Computed values

Crystal, Symmetry, System, Method, Remark, Result, expt.
Al₂Ga₃N₄P, Cm, -, GGA-PBEsol, -, theoretical maximum gap around the Fermi energy 0.311 eV; theoretical energy of the lowest unoccupied state relative to the highest occupied state 0.311 eV, -
Cd₂S₂Se₃Zn₃(112̄0) surface, R3m, film thickness 6.0 Å, r2SCAN+D4, -, specific surface energy 0.52 J/m^2, -
barium copper sulfide fluoride(1 0 0) surface, P4/nmm, film thickness 16.1 Å, r2SCAN meta-GGA, -, VBM depth below vacuum 3.20 eV, -
ordered ZnS₀.₂Se₀.₈, I4̄, "substitutional Te on the Se site (TeSe), 1 out of 16", DD-PBE0, -, theoretical maximum gap around the Fermi energy 2.494 eV; theoretical energy of the lowest unoccupied state relative to the highest occupied state 2.494 eV, "ZnS0.2Se0.8 (P63mc): band gap 2.84 eV (nanostructure, UV-vis absorption edge)"
Cd₅S₆Zn, Pm, "substitutional In on the Cd site (InCd) (site 1 of 5), 1 out of 20", GGA-PBEsol, -, substitution energy 0.81 eV, -
In2Ga4Te5Se, Cm, "sheet, 1 layer", mTASK, doubtful, VBM depth below vacuum 5.21 eV, -
CaF₆Mn(1 0 0) surface, C2/m, film thickness 11.7 Å, HSE06 hybrid DFT, -, conduction band minimum below the vacuum level 5.51 eV, -
Mn2FeGa, F-43m, -, GGA-PBEsol, doubtful, formation energy from the elements -0.10 eV/atom, -
ordered CdSe₀.₆Te₀.₄, Cm, -, r2SCAN meta-GGA, -, a-axis length 7.723 Å; b-axis length 4.458 Å; lattice constant c 18.37 Å, -
Cu3Au-type Cu₃Pt, -, "substitutional W on the Pt site (WPt), 1 out of 8", SCAN+rVV10, doubtful: it includes the strain energy of another functional's geometry, substitution energy 2.83 eV, -
MnFe2Al, I4/mmm, "Ru substituting for Fe, 1 in 16", GGA-PBEsol, -, net μ_spin per cell 0.000 μB; maximum local spin moment 2.165 μB, -
rubidium hexachlorotechnetate, Fm3̄m, "neutral Tc vacancy (VTc), pure-element reservoirs, 36-atom supercell", r2SCAN meta-GGA, -, E_form 5.99 eV, -